DFT results

Crystal, Space group, Case, measured, Method, Remark, Result
Sc2Al, P63/mmc, "(10-10) surface, 4.2 Å film", -, r²SCAN, -, density of states within about 0.2 eV of the Fermi level 1.139 states/eV per atom
SnGe2Si2, R3m, -, -, PBE+D3(BJ), -, energy of formation 0.1 eV per atom
SnTi2ZrS8, P2, "2D slab, N = 2 layers", -, rev-vdW-DF2, "doubtful: the cells may differ in a second way, such as a distortion that only some of them made, so their differences needn't come from the stated change", cleavage energy 0.3 J/m²
Au4O3S3, C2, -, -, MACE-MPA-0 (machine-learned potential), -, volume 18 Å³ per atom
BN, Fmm2, -, BN (phase not stated): band gap = 5.8 eV (298 K), non-SCC DFTB+LJ (tight binding), -, theoretical band gap 3.7 eV
ZnMg5, P2/m, "substitutional silver on the zinc site, on 1 of 4 sublattice sites", -, GGA-PBEsol, -, density of states within about 0.4 eV of the Fermi level 0.363 states/eV per atom
Al, I4/mmm, -, Al (Fm-3m): volume = 16.60 Å³/atom (diffraction), LDA, -, volume 16 Å³ per atom
GeAs, I4mm, "neutral As vacancy, 32-atom cell", -, vdW-DF-cx, -, density of states within about 0.4 eV of the Fermi level 0.320 states/eV per atom
Zn2RbCsBr6, P-6m2, -, -, GGA-PBE, -, mean electron mass 0.33 electron masses
(100)-oriented MnP-type NiSi surface, Pnma, slab thickness = 10.4 Å, -, r²SCAN, -, density of states within about 0.2 eV of the Fermi level 0.348 states/eV per atom
TaWSe4, C2/m, -, -, r2SCAN+D3(BJ)-ATM, doubtful, density of states within about 0.4 eV of the Fermi level 0.419 states/eV per atom
Ta2ScLaO8, I-4, -, -, SevenNet-l3i5+D3(BJ) (machine-learned potential), -, energy of formation -3.2 eV per atom
MgCd3O4, Cm, "(010) surface, 8.9 Å film", -, HSE, -, electron affinity 4.4 eV
(0001)-oriented BiAlV surface, P3_112, slab thickness = 7.2 Å, -, GGA-PBE, -, work function 4.1 eV
(10-10)-oriented PdFe surface, P6_3/mmc, slab thickness = 4.6 Å, -, GGA-PBEsol, -, density of states within about 0.2 eV of the Fermi level 0.656 states/eV per atom; spin polarisation near the Fermi level -51.18 %; largest spin moment on one atom 2.979 μB
GaInSe2, P-3m1, "2D slab, N = 2 layers", -, HSE, -, ionization potential 5.9 eV